{"compound": "Y6ScInN8", "space_group": "P2/m", "system": "+1.6% uniaxial strain along [100]", "method": "DFT-PBEsol", "CBM effective mass [mₑ]": 0.21}
{"compound": "Zn2SSe", "space_group": "Cmc21", "method": "Stillinger-Weber (force field)", "V/N [Å³ per atom]": 21.4}
{"compound": "Sr2CdZnO2Se2", "space_group": "P3m1", "method": "vdW-DF-cx", "CBM effective mass [mₑ]": 0.18}
{"compound": "PbCd2SnSe4", "space_group": "Fmmm", "method": "DFT (r2SCAN)", "E_f [eV atom⁻¹]": -0.58}
{"compound": "Mg4PdCu3", "space_group": "P4/mmm", "method": "r2SCAN-L", "E_f [eV atom⁻¹]": -0.24}
{"compound": "Mg6NiGa2", "space_group": "P-62m", "method": "hybrid DFT (HSE06)", "G_VRH [GPa]": 27.81, "Young's modulus (Voigt–Reuss–Hill average) [GPa]": 70.56, "C11 [GPa]": 99.65, "C12 [GPa]": 36.10, "C13 [GPa]": 33.88, "C33 [GPa]": 62.86}
{"compound": "Ca2Ti2O5", "space_group": "P4/mmm", "method": "SevenNet-l3i5 (machine-learned potential)", "bulk modulus B [GPa]": 129}
{"compound": "perovskite SrFeO3", "system": "+2% biaxial strain in the (001) plane, other dimensions held", "method": "DFT (r2SCAN)", "mean nearest-neighbour distance [angstrom]": 2.097, "shortest center-to-vertex distance in the Sr coordination polyhedron [angstrom]": 2.738, "maximum distance from Sr to its first-shell neighbors [angstrom]": 2.765}
{"compound": "SrNiGa2", "space_group": "Cmcm", "method": "SevenNet-l3i5 (machine-learned potential)", "bulk modulus B [GPa]": 54}
{"compound": "AgInTe2", "space_group": "Pca21", "measured": "AgInTe2 (chalcopyrite, I-42d): refractive index = 3.4", "method": "hybrid DFT (HSE06)", "onset energy of strong light absorption (abs. coeff. 10/μm) [eV]": 1.728, "R at 589 nm [%]": 33.03, "real part of the complex refractive index at 589 nm": 3.322, "optical extinction coefficient at a wavelength of 589 nm": 1.079, "real part of the complex refractive index at 193 nm": 1.685, "optical extinction coefficient at a wavelength of 193 nm": 2.132}
{"compound": "GaVO4", "space_group": "Cmmm", "method": "PET-OMat-S (machine-learned potential)", "softest optical mode frequency at q = 0 (negative if unstable) [1/cm]": -303.2}
{"compound": "Ba2SnSTe2Se", "space_group": "Immm", "method": "DFT (r2SCAN)", "V/N [Å³ per atom]": 33.9}
{"compound": "SrInAlF6", "space_group": "P312", "system": "on the lattice of CaInAlF6", "method": "DD-r2SCANH", "calculated direct band gap [eV]": 6.793}
{"compound": "SrPdCl6", "space_group": "R-3m", "method": "DFT (r2SCAN)", "remark": "doubtful", "CBM effective mass [mₑ]": 0.35}
{"compound": "AlB2-type TaB2", "space_group": "P6/mmm", "system": "+2.4% uniaxial strain along [11-20]", "method": "DFT (LDA)", "D(E) averaged from about 0.2 eV below to about 0.2 eV above EF [states/eV per atom]": 0.333, "avg. Fermi velocity vF [10⁵ m/s]": 8.625}
{"compound": "TaCo2Al", "space_group": "Fm-3m", "measured": "ordered moment = 0.75 μB (for Co)", "method": "WC", "D(E) averaged from about 0.2 eV below to about 0.2 eV above EF [states/eV per atom]": 0.376, "avg. Fermi velocity vF [10⁵ m/s]": 3.099, "spin polarization near EF [%]": 31.33, "maximum local spin moment [μ_B]": 0.980, "E_MAE (easy axis > 0) [meV/atom]": 0.000, "MCA energy density (+ easy axis, − easy plane) [MJ/m³]": 0.000}
{"compound": "La2PdCuGe2", "space_group": "P-6m2", "method": "PET-OMat-S (machine-learned potential)", "C44 [GPa]": 26.86, "Poisson's ratio (Voigt–Reuss–Hill average)": 0.348, "vL (polycrystal) [km/s]": 3.897, "transverse elastic wave velocity in the polycrystal [km/s]": 1.883, "θD from the mean sound velocity [K]": 222.4}
{"compound": "MgNi8", "space_group": "I4/mmm", "system": "spins ferromagnetic", "method": "N12", "D(E) averaged from about 0.4 eV below to about 0.4 eV above EF [states/eV per atom]": 1.562, "spin polarization near EF [%]": -42.09, "maximum local spin moment [μ_B]": 0.440}
{"compound": "InSc7N8", "space_group": "R-3m", "method": "DFT (r2SCAN)", "ρ [g/cm³]": 4.836, "mean nearest-neighbour distance [angstrom]": 2.259, "lattice parameter a [angstrom]": 3.208, "cell parameter along the c axis [angstrom]": 62.59, "average of the 6 shortest interatomic distances from the In site [angstrom]": 2.308}
{"compound": "Pb5STe4", "space_group": "R-3m", "system": "+1.5% biaxial strain in the (11-20) plane", "method": "vdW-DF-cx", "calculated direct band gap [eV]": 0.744}
{"compound": "Ti5VRhNi", "space_group": "Pmm2", "method": "PET-OMat-S (machine-learned potential)", "remark": "without LO-TO splitting", "highest Γ-point phonon frequency [1/cm]": 319}
{"compound": "Cd5Hg3Se6Te2", "space_group": "R3m", "system": "-0.75% uniaxial strain along [1-100]", "method": "DFT (r2SCAN)", "remark": "doubtful: the k-mesh, or the interpolation on it, may be too coarse", "shortest center-to-vertex distance in the Te coordination polyhedron [angstrom]": 2.784}
{"compound": "Sc4ZrO", "space_group": "C2/c", "method": "vdW-DF3-opt2", "D(E) averaged from about 0.4 eV below to about 0.4 eV above EF [states/eV per atom]": 1.180}
{"compound": "In3GaTeSe3", "space_group": "Pm", "system": "Pm order with 28% unlike pairs", "method": "rev-vdW-DF2", "V/N [Å³ per atom]": 30.2}
{"compound": "LiPS", "space_group": "P21/m", "method": "DFT (LDA)", "V/N [Å³ per atom]": 17.6}
{"compound": "Ni2In", "space_group": "Pnma", "system": "+1.5% uniaxial strain along [001]", "method": "GAM", "D(E) averaged from about 0.4 eV below to about 0.4 eV above EF [states/eV per atom]": 0.791}
{"compound": "Hf2Pt2Co2ZnGa", "space_group": "P-4m2", "system": "+2.25% uniaxial strain along [110]", "method": "optB88-vdW", "calculated energy band gap [eV]": 0.00}
{"compound": "Mg2MnCdSeTe3", "space_group": "Pm", "method": "hybrid DFT (HSE06)", "remark": "not the ground state", "magnetic moment [μB per atom]": 0.62}
{"compound": "C6At6", "space_group": "P21/c", "method": "rVV10", "θD from the mean sound velocity [K]": 143.2}
{"compound": "HfTiGe", "space_group": "P4/nmm", "system": "on the lattice of HfTiSi", "method": "SCAN+rVV10", "D(E) averaged from about 0.2 eV below to about 0.2 eV above EF [states/eV per atom]": 0.737}
{"compound": "Ca2NiLi3Ga4", "space_group": "P-4m2", "method": "MACE-MPA-0 (machine-learned potential)", "V/N [Å³ per atom]": 19.3}
{"compound": "double perovskite NaBa2O6I", "method": "MACE-MPA-0 (machine-learned potential)", "E_f [eV atom⁻¹]": -1.97}